DFT results

crystal; symmetry; theory; volume [Å^3/atom]; experiment
CaMg5As4; P-3m1, #164; DFT (LDA); 21.2; -
LaRhTe; F-43m, #216; PET-OMAD-S (machine-learned potential); 24.7; -
2H-vanadium ditelluride; P63/mmc, #194; r2SCAN+rVV10; 26.2; VTe2 (C2/m): volume = 24.47 Å³/atom (diffraction)
ditantalum nitride (Ta2N); P-31m, #162; rMS-RPBEl; 13.3; -